TiPdGe (space group F-43m), +0.75% biaxial strain in the (110) plane
functional: PET-OMat-S (machine-learned potential)
atomic volume: 17.8 Å3/atom
experiment: unstrained TiPdGe (P-62m): volume = 15.52 Å³/atom (293 K, diffraction)

η-AuSn4 (space group Ccce), +3% uniaxial strain along [100], other dimensions held
functional: r2SCAN+rVV10
computed band gap E_g: 0.00 eV

CrB-type NiB
functional: PET-OMAD-S (machine-learned potential)
atomic volume: 7.8 Å3/atom
experiment: volume = 8.02 Å³/atom (diffraction)

triclinic Ta3Nb5AlGaGe2 (space group P1)
functional: r²SCAN
DOS within ~0.4 eV of E_F: 0.626 states/eV per atom
highest Gamma-point phonon wavenumber of the calculated cell: 406.0 1/cm
ΔH_mix relative to Ta8AlGaGe2 (P422) and Nb8AlGaGe2 (P422): -0.740 meV per atom

As2CuO4 (space group P4/ncc)
functional: mBEEF
remark: not the ground state
largest local spin magnetic moment μ_spin: 0.626 Bohr magnetons

monoclinic CdPSeTe2 (space group C2/m)
functional: rVV10
atomic volume: 29.8 Å3/atom

monoclinic LiCu2VSeS3 (space group Cm)
functional: PET-OMat-S (machine-learned potential)
atomic volume: 22.1 Å3/atom

monoclinic GeAlGaO4 (space group Cc)
functional: AM05
m_h* (harmonic average over directions): 2.063 m0

cubic HgNi (space group Pm-3m), -2.25% equibiaxial strain in (001), other strain components zero
functional: PET-MAD-S 1.6 (machine-learned potential)
remark: without LO-TO splitting
ω_max(Γ): 201 1/cm

Hg3STe2 (space group Cmc21)
functional: Stillinger-Weber (force field)
bulk modulus B_0: 48 GPa

BaCaBiF (space group P4/nmm)
functional: GGA-PBEsol
remark: without LO-TO splitting
ω_max(Γ): 217 1/cm

monoclinic WP2 (space group C2/m), under +5.4% shear between [100] and [010]
functional: LDA
DOS within ~0.2 eV of E_F: 0.286 states/eV per atom

orthorhombic SiS2, -3% [100] uniaxial strain
functional: optPBE-vdW
remark: without LO-TO splitting
ω_max(Γ): 595 1/cm
experiment: unstrained SiS2 (bulk chain structure of edge-sharing tetrahedra, Ibam): highest zone-centre phonon = 630 cm⁻¹ (Raman)

triclinic FeN4 (space group P-1)
functional: GGA-PBEsol
min. optical phonon freq. at Γ (imag. as negative): 346.1 1/cm

cubic Co4Al5Si3 (space group P-43m)
functional: PET-OMAD-S (machine-learned potential)
G_H: 60.35 GPa
E_VRH: 158.4 GPa
highest Gamma-point phonon wavenumber of the calculated cell: 361.7 1/cm
ΔH_mix relative to CoSi2 (Fm-3m) and CoAl2 (Fm-3m): -29.78 meV per atom
Poisson's ratio ν_H in the Hill approximation: 0.312
polycrystalline longitudinal sound velocity: 6.952 km/s

cubic CaPdF6 (space group Fm-3m), (111)-plane biaxial strain: +2%
functional: GGA-PBEsol
ε_s: 5.0

MoW2N6 (space group C222), at 0.5 GPa
functional: r²SCAN
atomic volume: 20.6 Å3/atom

CsRbHOCl (space group P1), +1.5% biaxial strain in the (001) plane
functional: r²SCAN
remark: doubtful
shortest center-to-vertex distance in the Cl coordination polyhedron: 2.949 angstrom
longest Cl–X distance (X = first-shell neighbor): 2.949 angstrom

orthorhombic V2Co (space group Fmmm)
functional: PET-OMat-S (machine-learned potential)
remark: doubtful: it relaxed to a cell whose proportions differ from the given one's by over 8%
G_H: 60.38 GPa
E_VRH: 163.8 GPa
Poisson's ratio ν_H in the Hill approximation: 0.356
polycrystalline longitudinal sound velocity: 6.117 km/s
transverse wave speed c_T in a polycrystalline solid: 2.893 km/s
Debye temperature from elastic constants: 419.4 K

tetragonal ZrTiPd (space group I4mm)
functional: PET-OMat-S (machine-learned potential)
min. optical phonon freq. at Γ (imag. as negative): 122.2 1/cm

hexagonal VMo3Ru4 (space group P-6m2)
functional: MACE-MPA-0 (machine-learned potential)
atomic volume: 14.6 Å3/atom

tetragonal TiIrRhIn (space group I-4m2)
functional: HSE
Debye temperature from elastic constants: 384.0 K

β-cristobalite SiO2 (space group I-42d), under +2.4% shear between [110] and [001]
functional: PET-OMat-S (machine-learned potential)
strain energy per atom: 0.970 meV per atom
shearing stress: 0.781 GPa

monoclinic Sr4Mg2BiAsSb2 (space group Pm)
functional: HLE17
electron effective mass: 0.39 m0